With Tersoff (force field), we obtain for GeSi (P6̄m2) (ε = +1.6% along [112̄0], all other strain components zero) (remark: without LO-TO splitting) a highest-frequency Γ mode without LO–TO splitting of 498 cm^-1. Measurements on Si0.5Ge0.5 (diamond-type random alloy, Fd-3m) find a highest zone-centre phonon of 490 cm⁻¹ (film, 300 K, Raman scattering).
Calculations on InN₂Sc (R3̄m) (biaxially strained by -3.6% in the (0001) plane) with PET-OMat-S (machine-learned potential) (remark: without LO-TO splitting) yield a highest-frequency Γ mode without LO–TO splitting of 597 cm^-1.